| Crystal | Symmetry | Functional | Remark | E_form [eV/atom] | experiment |
|---|---|---|---|---|---|
| Sr2In3GaO8 | #166 | r²SCAN+D3(BJ)-ATM | - | -2.22 | - |
| Ba2GaSe | #63 | vdW-DF-cx | doubtful: it includes the strain energy of another functional's geometry | -1.33 | - |
| Bi3SbSe2Te4 | #6 | PET-OMAD-S+D3(BJ) (machine-learned potential) | - | -0.27 | - |
| Au7Cd2Ag | Cm | PET-MAD-S 1.6 (machine-learned potential) | - | -0.12 | - |
| Mg6Pd8SbAs | #10 | rMS-RPBEl | doubtful: it includes the strain energy of another functional's geometry | -0.67 | - |
| Al2Ga2NPAs2 | #5 | r2SCAN | - | -0.57 | - |
| Ti3Pd2 | #123 | HSE06 | doubtful: it includes the strain energy of another functional's geometry | -0.51 | - |
| Sc3InS6 | #146 | r2SCAN | - | -1.83 | - |
| Hf4Zr4C4N | C2/m | BEEF-vdW | doubtful: it includes the strain energy of another functional's geometry | -0.92 | - |
| Cu4Al2InGaO8 | #12 | PBEsol | - | -1.64 | - |
| Mg5Zn7Ge6O24 | #1 | PBEsol | - | -1.91 | - |
| ZrAgAl | #189 | PET-OMAD-S (machine-learned potential) | - | -0.28 | - |
| TaW3 | #71 | PBEsol | - | -0.09 | - |
| Ga4P3Sb | Cm | AM05 | doubtful: it includes the strain energy of another functional's geometry | -0.29 | - |
| IrCoGeO6 | #162 | LDA | doubtful: it includes the strain energy of another functional's geometry | -1.37 | - |
| AlSb | P42/mnm | PBEsol+D3(BJ) | doubtful: it includes the strain energy of another functional's geometry | 0.05 | AlSb (zincblende, F-43m): formation enthalpy -50.2 kJ/mol (300 K) |
| Sn2BiSbSe6 | #146 | PBEsol+D3(BJ) | - | -0.26 | - |
| AgAuPdSn | P3m1 | PBEsol | - | -0.07 | - |
| Nb2Si3C5 | #156 | r2SCAN | - | -0.03 | - |
| MgHfIr2 | #123 | SCAN+rVV10 | doubtful: it includes the strain energy of another functional's geometry | -0.95 | - |
| Y3Sc2AlIn2N8 | #10 | MACE-MPA-0 (machine-learned potential) | - | -1.13 | - |
| TaNb5 | #216 | HSE06 | - | 0.09 | - |
| CaNi4Si6 | #121 | r2SCAN | - | -0.36 | - |
| Ni9Hf4Ti5 | #157 | OFR2 | doubtful: it includes the strain energy of another functional's geometry | -0.40 | - |
| Ba5V5O14 | #164 | MS0 | doubtful: it includes the strain energy of another functional's geometry | -2.93 | - |
| La2Sb | #62 | r2SCAN | - | -0.99 | La2Sb (I4/mmm): formation enthalpy -293.8 kJ/mol (300 K, direct-reaction isoperibol calorimetry) |
| Sc6Bi2SbSe3 | #12 | PBEsol | - | -1.23 | - |
| PtCo2Cu2Al5 | #12 | BEEF-vdW | - | -0.45 | - |
| La4RuIr | Cmmm | LDA | doubtful: it includes the strain energy of another functional's geometry | -0.32 | - |
| Ta5Ru6Pt | #71 | r²SCAN+SOC | doubtful: it includes the strain energy of another functional's geometry | -0.44 | - |
| Co2Al5 | #194 | LDA | doubtful: it includes the strain energy of another functional's geometry | -0.52 | formation enthalpy -290 kJ/mol (experimental value quoted from de Boer et al.) |
| SrCa2Te3 | #164 | PBEsol | - | -1.68 | - |